Benchmark for Ce3Ni6Si2 (Im-3m)

Volume: expt.: 15.80 Å³/atom (diffraction) | calculated: r2SCAN meta-GGA 15.33 Å³/atom